At the HSE06@PBE level, a free-standing 2D crystal of MgBr₂ shows a calculated band gap of 6.07 eV.
According to LDA, BAs (P6₃/mmc, #194) (ε_biax = -1.5% in the (0001) plane) has a lowest optical phonon at the zone centre (negative if imaginary) of 22.64 cm⁻¹.
At the HSE06@PBE level, MgZn₅O₆ (R3, #146) (ε_biax = +2% in the (0001) plane) shows a calculated smallest direct gap of 2.783 eV.
According to r2SCAN, CsCl-type LaAg has an elastic constant C44 of 22.84 GPa, a Poisson's ratio (Hill average) of 0.343, a longitudinal speed of sound in a polycrystal of 3.314 km/s, a transverse speed of sound in a polycrystal of 1.621 km/s and an elastic Debye temperature of 179.0 K. In experiments on it, the C44 is 20.9 GPa (270 K, elastic constant measurement) and the Debye temperature is 125 K (cubic, calorimetric).